DFT results

| Compound | Space group | Case | Method | Remark | Result | measured |
|---|---|---|---|---|---|---|
| tetragonal SiS2 | - | silicon-site lead, Pb doping level: 25% | DD-r²SCANH | - | calculated widest gap in the density of states around EF 2.972 eV; calculated ε(lowest unoccupied) − ε(highest occupied) 2.972 eV | - |
| MgCd5HgTe7 | P1 | tellurium-site arsenic (site 5 of 7), site fraction 1/14 | LDA | - | calculated widest gap in the density of states around EF 0.385 eV; calculated ε(lowest unoccupied) − ε(highest occupied) 0.000 eV | - |
| stibnite Sb2S3 | - | antimony-site molybdenum (5-fold site), site fraction 1/16 | r²SCAN50 | - | calculated widest gap in the density of states around EF 3.572 eV; calculated ε(lowest unoccupied) − ε(highest occupied) 3.572 eV; cell spin magnetic moment 3 μ_B; maximum spin magnetic moment on a single atom 2.211 μ_B | undoped Sb2S3 (orthorhombic stibnite, Pnma): band gap 1.7 eV (single crystal, optical absorption) |
| RbLiWO4 | I-4 | neutral lithium-site vacancy, 28-atom simulation cell | DD-r²SCANH | - | calculated widest gap in the density of states around EF 6.686 eV; calculated ε(lowest unoccupied) − ε(highest occupied) 1.363 eV; cell spin magnetic moment 1 μ_B; maximum spin magnetic moment on a single atom 0.192 μ_B | - |
| Zn6S3Se2Te | P3m1 | zinc-site lithium (site 4 of 6), site fraction 1/18 | DD-r²SCANH | - | calculated widest gap in the density of states around EF 1.716 eV; calculated ε(lowest unoccupied) − ε(highest occupied) 0.000 eV | - |
| Cd5Se4Te | I-4 | neutral Te interstitial, 30-atom cell | r²SCAN+D3(BJ) | - | calculated widest gap in the density of states around EF 0.818 eV; calculated ε(lowest unoccupied) − ε(highest occupied) 0.818 eV | CdSe0.8Te0.2 (alloy, P63mc): band gap 1.56 eV (film, optical absorption) |
| RbGaBr6 | P1 | bromine-site chlorine (site 1 of 6), Cl doping level: 2.78% | HSE06 | - | calculated widest gap in the density of states around EF 3.414 eV; calculated ε(lowest unoccupied) − ε(highest occupied) 3.414 eV | - |
| Al7P6As | R3m | neutral As-on-Al antisite (site 4 of 7), 56-atom cell | HSE06 | doubtful | calculated widest gap in the density of states around EF 0.341 eV | - |